DFT results

SevenNet-0+D3(BJ) (machine-learned potential) run on C10H6I6N2O2 (P-1, #2) (remark: doubtful: it relaxed to a cell whose proportions differ from the given one's by over 8%) finished: volume = 17.4 Å³/atom
r2SCAN run on Ti2VAu (Ama2) finished: volume = 15.6 Å³/atom
r2SCAN run on ScAu (Pm-3m) finished: density = 10.35 g/cm³, mean distance to the nearest neighbour = 2.932 Å, lattice constant a = 3.385 Å, mean distance from the Au site to its 8 nearest neighbours = 2.932 Å; vs measured: a = 3.37 Å (CsCl type, 298 K)
rev-vdW-DF2 run on Sb4Se3 (R-3m, #166) finished: bulk modulus = 41 GPa
WC run on La3Cu2Ge4 (C2/m, #12) finished: calculated band gap = 0.00 eV
HSE06 run on BaRuO4 (I41/a, #88) (remark: not the ground state; doubtful: it includes the strain energy of another functional's geometry) finished: energy of formation = -1.66 eV/atom
SevenNet-l3i5+D3(BJ) (machine-learned potential) run on CdAl2O4 (cadmium aluminum oxide) (P21/m, #11) finished: shear modulus (Hill average) = 54.01 GPa, Young's modulus (Hill average) = 142.8 GPa, Poisson's ratio (Hill average) = 0.322, longitudinal speed of sound in a polycrystal = 6.277 km/s, transverse speed of sound in a polycrystal = 3.213 km/s, elastic Debye temperature = 490.2 K
PBEsol run on GaVO4 (gallium orthovanadate) (Cmmm, #65) finished: hole mass (harmonic mean over directions) = 1.787 m_e, shear modulus (Hill average) = 91.82 GPa, Young's modulus (Hill average) = 239.1 GPa, Poisson's ratio (Hill average) = 0.302, longitudinal speed of sound in a polycrystal = 7.887 km/s
HSE12s run on Pb2SnHg2Se5 (I4mm, #107) finished: calculated band gap = 0.00 eV
mBJ run on Rb2CaMgSb2 (P-4m2, #115) (remark: doubtful) finished: hole mass (harmonic mean over directions) = 1.076 m_e
r2SCAN run on YbAu2 (P6/mmm, #191) finished: energy of formation = -0.95 eV/atom
WC run on bcc elemental iron finished: density of states within about 0.2 eV of the Fermi level = 0.964 states/eV per atom, mean Fermi velocity = 4.561 10⁵ m/s, spin polarisation near the Fermi level = 36.70 %, largest spin moment on one atom = 2.059 μB; vs measured: ordered moment = 2.2 μB (for Fe, neutron scattering)